DFT results

Formula & Space group & Case & Functional & Remark & Highest optical phonon frequency at Γ [cm⁻¹] & measured \\
\hline
MgZn$_3$W$_4$O$_{16}$ & P2 & - & PET-OMAD-S+D3(BJ) (machine-learned potential) & without LO-TO splitting & 894 & - \\
MnAs$_2$ & Pnnm & - & DFT (PBEsol) & without LO-TO splitting & 349 & - \\
Ga$_5$P$_2$AsSb$_2$ & R3m & - & PET-MAD-S 1.6 (machine-learned potential) & without LO-TO splitting & 366 & - \\
MgZrNi2 & Fm-3m & +2.25% shear strain between [001] and [110] & DFT (PBEsol) & without LO-TO splitting & 308 & - \\
CaCu4P2 & R-3m & - & DFT (PBEsol) & without LO-TO splitting & 290 & - \\
In$_3$GaAs$_3$Sb & Pm & - & SOGGA11 & without LO-TO splitting & 242 & - \\
Au$_2$HfCl$_2$Br$_4$ & C2/m & - & DFT (PBEsol) & without LO-TO splitting & 315 & - \\
TiO2 & Pmmn & - & r2SCAN meta-GGA & without LO-TO splitting & 714 & TiO2 (rutile, P42/mnm): highest zone-centre phonon 826 cm⁻¹ (Raman) \\
Nb$_3$CrC$_4$ & Pm$\bar{3}$m & -2% biaxial strain in the (001) plane & PET-OMat-S (machine-learned potential) & without LO-TO splitting & 628 & - \\
HgInI & F$\bar{4}$3m & - & vdW-DF2 & without LO-TO splitting & 53 & - \\
ScVO$_4$ & Cmcm & - & r2SCAN meta-GGA & without LO-TO splitting & 954 & ScVO4 (I41/a): highest zone-centre phonon 826.1 cm⁻¹ (powder, Raman) \\
NbMo$_4$Si & Amm2 & +1% uniaxial strain along [001] & r2SCAN meta-GGA & without LO-TO splitting & 313 & - \\
NaCaBi & F$\bar{4}$3m & - & PET-OMat-S+D3(BJ) (machine-learned potential) & without LO-TO splitting & 163 & - \\
AuAgCl$_6$ & R$\bar{3}$ & - & DFT (PBEsol) & without LO-TO splitting & 308 & - \\
ScCuRhSi$_2$ & I$\bar{4}$m2 & - & HSE06 hybrid DFT & without LO-TO splitting & 488 & - \\
Heusler Co2MnGa & Fm-3m & -2% biaxial strain in the (111) plane & r2SCAN meta-GGA & without LO-TO splitting & 301 & Co2MnGa (Fm-3m): highest zone-centre phonon 260 cm⁻¹ (film, room-temperature infrared reflectance and transmittance) \\